Task: estimate the r2SCAN meta-GGA result for PbCu$_2$O$_2$ (space group C2/c, No. 15) (-1.5% (010) biaxial strain).
Answer: mean atomic volume 14.9 A^3/atom
In the lab, unstrained PbCu2O2 (C2/c) shows a volume of 15.08 Å³/atom (diffraction).